Simulation summary

r2SCAN+U predicts that ScCrF6 in Fm-3m has a maximum spin moment within an atomic sphere of 2.40 μ_B.

r2SCAN meta-GGA gives La3MnWO6S3 in P63/m a maximum spin moment within an atomic sphere of 3.50 μ_B and a min E(other magnetic orders) − min E(altermagnetic orders) of -115 meV per magnetic atom.

r2SCAN meta-GGA gives ZnPdF4 in C2/c a maximum spin moment within an atomic sphere of 1.43 μ_B.

r2SCAN meta-GGA gives CrVSe3 in P2_1/m a maximum spin moment within an atomic sphere of 2.87 μ_B.

r2SCAN meta-GGA predicts that Sc5Cr2C7 in Cmmm has a maximum spin moment within an atomic sphere of 0.90 μ_B.

r2SCAN meta-GGA gives BiRu2O6 in P-31m a maximum spin moment within an atomic sphere of 1.29 μ_B.

r2SCAN meta-GGA gives Ti5Al2 in C2/m a maximum spin moment within an atomic sphere of 0.64 μ_B.

r2SCAN meta-GGA gives Sr2Ti2SbAsOF2 in I4mm a maximum spin moment within an atomic sphere of 0.48 μ_B.

r2SCAN meta-GGA gives Mn3Fe in Immm a maximum spin moment within an atomic sphere of 3.30 μ_B.

r2SCAN+U+rVV10 predicts that CoICl in Pna2_1 has a maximum spin moment within an atomic sphere of 2.54 μ_B, a mean spin splitting ⟨ΔE_s⟩ of the filled bands (topmost 1 eV) of 0.036 eV, a splitting between spin-up and spin-down bands averaged over the bottom 1 eV of empty states of 0.005 eV and a min E(other magnetic orders) − min E(altermagnetic orders) of 5.5 meV per magnetic atom.

r2SCAN meta-GGA gives EuPb in P4/mmm a maximum spin moment within an atomic sphere of 6.97 μ_B.

r2SCAN+U predicts that KFe(CO3)2 in R-3 has a maximum spin moment within an atomic sphere of 4.06 μ_B.

r2SCAN meta-GGA predicts that Cr3Pd12In in P4/mmm has a maximum spin moment within an atomic sphere of 3.45 μ_B.

r2SCAN+U+rVV10 predicts that InTiI4 in C2/m has a maximum spin moment within an atomic sphere of 1.01 μ_B.

r2SCAN meta-GGA gives Zr4V3WFe4 in Amm2 a maximum spin moment within an atomic sphere of 2.60 μ_B and a min E(other magnetic orders) − min E(altermagnetic orders) of -218 meV per magnetic atom.

r2SCAN meta-GGA gives Sc5Ga6Al in Immm a maximum spin moment within an atomic sphere of 0.26 μ_B.

r2SCAN+U gives Cu2MgV2O8 in C2/m a maximum spin moment within an atomic sphere of 0.72 μ_B and a min E(other magnetic orders) − min E(altermagnetic orders) of -7.2 meV per magnetic atom.

r2SCAN+rVV10 predicts that FrCuAmS3 in Cmcm has a maximum spin moment within an atomic sphere of 5.57 μ_B and a min E(other magnetic orders) − min E(altermagnetic orders) of -138 meV per magnetic atom.

r2SCAN+U gives CuGaF5 in Immm a maximum spin moment within an atomic sphere of 0.81 μ_B.

r2SCAN meta-GGA gives Co12P7 in P-6 a maximum spin moment within an atomic sphere of 1.11 μ_B.

r2SCAN meta-GGA predicts that ScV4Ru5 in P4/mmm has a maximum spin moment within an atomic sphere of 0.74 μ_B.

r2SCAN+U gives Mn2O(PO4) in P-1 a maximum spin moment within an atomic sphere of 4.09 μ_B.

r2SCAN+U predicts that BaYFe2O5 in P4/mmm has a maximum spin moment within an atomic sphere of 3.67 μ_B.

r2SCAN meta-GGA gives Gd3Bi2O8 in Cm a maximum spin moment within an atomic sphere of 6.87 μ_B.

r2SCAN meta-GGA gives Ti2PdCu2Zn2 in R-3m a maximum spin moment within an atomic sphere of 0.57 μ_B.

r2SCAN meta-GGA gives Ta2MoFe in P4/mmm a maximum spin moment within an atomic sphere of 1.48 μ_B.

r2SCAN meta-GGA gives Zr10MnSb5 in I422 a maximum spin moment within an atomic sphere of 3.62 μ_B.

r2SCAN meta-GGA gives Pd3ScO6 in Cmmm a maximum spin moment within an atomic sphere of 0.22 μ_B, a mean spin splitting ⟨ΔE_s⟩ of the filled bands (topmost 1 eV) of 0.056 eV, a splitting between spin-up and spin-down bands averaged over the bottom 1 eV of empty states of 0.076 eV and a largest transport spin polarization of 63 %.

r2SCAN meta-GGA predicts that EuTa2O6 in Pnma has a maximum spin moment within an atomic sphere of 6.62 μ_B and a min E(other magnetic orders) − min E(altermagnetic orders) of -5.5 meV per magnetic atom.

r2SCAN meta-GGA gives YZrCu4 in P4/mmm a maximum spin moment within an atomic sphere of 0.19 μ_B.

r2SCAN meta-GGA gives U2Rh2Sn in P4/mbm a maximum spin moment within an atomic sphere of 1.93 μ_B and a min E(other magnetic orders) − min E(altermagnetic orders) of -7.4 meV per magnetic atom. Experimentally, it has an ordered moment of 0.5 μB (single crystal, for U, single-crystal neutron diffraction).

r2SCAN meta-GGA gives LiCa2CoH6 in Fm-3m a maximum spin moment within an atomic sphere of 1.42 μ_B.